{"formula": "Ag₂Cu₄Ir", "sg": "Imm2, #44", "xc": "SOGGA", "DOS near EF (about ±0.2 eV) [states/eV per atom]": 0.563}
{"formula": "Co₂IrNb", "sg": "Fm-3m, #225", "xc": "PBEsol+DMFT", "maximum dynamically screened moment of a d shell in the paramagnetic state [Bohr magnetons]": 1.007, "maximum equal-time d-shell moment [Bohr magnetons]": 1.748, "quasiparticle mass renormalization": 2.701}
{"formula": "Ag₄Au", "sg": "I4/mmm, #139", "xc": "EAM (force field)", "bulk modulus [GPa]": 110}
{"formula": "Y4BSeS2", "sg": "Cmmm", "xc": "DFT-HSE06", "DOS near EF (about ±0.4 eV) [states/eV per atom]": 0.230}
{"formula": "O₆Pb₂SbY", "sg": "Fm-3m, #225", "case": "keeping the Ba₂YSbO₆ lattice", "xc": "evGW0@r2SCAN", "calculated smallest direct gap [eV]": 2.683, "median energy of optical transitions [eV]": 6.090}
{"formula": "Ge₂Hf₃", "sg": "P4/mbm, #127", "case": "under +6.75% shear between [001] and [110]", "xc": "HSE03+SOC", "calculated VBM–CBM gap [eV]": 0.00, "experiment": "unstrained Ge2Hf3 (P4/mbm): band gap = 0 eV (metallic, no gap)"}
{"formula": "Sc2Au2Cd3", "sg": "R-3m", "case": "-1.2% biaxial strain in the (0001) plane", "xc": "DFT-PBEsol", "DOS near EF (about ±0.2 eV) [states/eV per atom]": 0.431, "strain energy [meV atom⁻¹]": 3.828, "mean biaxial stress (tension positive) [GPa]": -2.448}
{"formula": "Co₄MoPt", "sg": "F-43m, #216", "case": "+3% biaxial strain parallel to (001), zero out-of-plane strain", "xc": "PBEsol+DMFT", "calculated VBM–CBM gap [eV]": 0.00}
{"formula": "Mn₄Si₇", "sg": "P-4c2, #116", "case": "uniaxial strain ε = -0.8% along [001]", "xc": "TM", "calculated smallest direct gap [eV]": 0.939, "experiment": "Mn4Si7 (P-4c2): smallest direct gap = 0.9 eV (film, optical absorption)"}
{"formula": "ordered Sr₂AsCl₀.₅Br₀.₅", "sg": "P-1, #2", "case": "P-1-ordered", "xc": "DFT-PBEsol", "remark": "doubtful: it relaxed to a cell whose proportions differ from the given one's by over 8%", "V/N [Å3/atom]": 31.2}
{"formula": "Pb2STe", "sg": "P4/mmm", "xc": "DFT-PBEsol", "V/N [Å3/atom]": 29.8}
{"formula": "NbO₄Sc", "sg": "C2/c, #15", "xc": "DD-RSH-CAM", "calculated smallest direct gap [eV]": 5.964, "experiment": "NbO4Sc (monoclinic wolframite-type, P2/c): band gap = 4.8 eV (powder, UV-vis diffuse reflectance)"}
{"formula": "PtPdTe3Se", "sg": "P3m1", "xc": "AM05", "DOS near EF (about ±0.2 eV) [states/eV per atom]": 0.468}
{"formula": "ordered Mg₀.₂₅Hg₀.₂₅Zn₀.₃₇₅Cd₀.₁₂₅S", "sg": "Pm, #6", "xc": "DFT-r2SCAN", "E_f [eV atom⁻¹]": -0.90}
{"formula": "NiSb₂U", "sg": "P4/nmm, #129", "xc": "DFT-r2SCAN", "remark": "not the ground state", "magnetic moment per atom [μB/atom]": 0.55}
{"formula": "MnAu2Ga", "sg": "Fm-3m", "xc": "MACE-MPA-0 (machine-learned potential)", "remark": "without LO-TO splitting", "top zone-centre optical mode [cm-1]": 152}
{"formula": "Ca₄NiO₆", "sg": "R-3c, #167", "xc": "DFT-HSE06", "calculated VBM–CBM gap [eV]": 2.91}
{"formula": "ordered Rb₀.₂₅K₀.₇₅I", "sg": "Cmmm, #65", "case": "keeping the RbTl₃I₄ lattice", "xc": "WC", "calculated VBM–CBM gap [eV]": 3.98}
{"formula": "Al₆CaPd", "sg": "P4/mmm, #123", "xc": "DFT-PBEsol", "DOS near EF (about ±0.2 eV) [states/eV per atom]": 0.295}
{"formula": "I₆In₂NaY", "sg": "R3, #146", "xc": "SevenNet-l3i5 (machine-learned potential)", "remark": "without LO-TO splitting", "top zone-centre optical mode [cm-1]": 134}
{"formula": "Ga₂NiRh₃", "sg": "P-3m1, #164", "case": "uniaxial strain ε = -1% along [1-100]", "xc": "DFT-r2SCAN", "magnetic moment per atom [μB/atom]": 0.30}
{"formula": "AlCoIrMn", "sg": "P4/nmm, #129", "case": "uniaxial strain ε = +2.4% along [001]", "xc": "DFT-HSE06", "calculated VBM–CBM gap [eV]": 0.00}
{"formula": "Hf₂NSc", "sg": "P6₃/mmc, #194", "case": "biaxial ε∥ = -3%, (10-10) plane", "xc": "DFT-PBEsol", "DOS near EF (about ±0.2 eV) [states/eV per atom]": 0.989, "strain energy [meV atom⁻¹]": 27.94, "mean biaxial stress (tension positive) [GPa]": -9.073}
{"formula": "ordered Ga₀.₅Al₀.₅P₀.₅As₀.₅", "sg": "Pmm2, #25", "case": "biaxial ε∥ = +2.25%, (100) plane", "xc": "GFN1-xTB (tight binding)", "V/N [Å3/atom]": 22.9}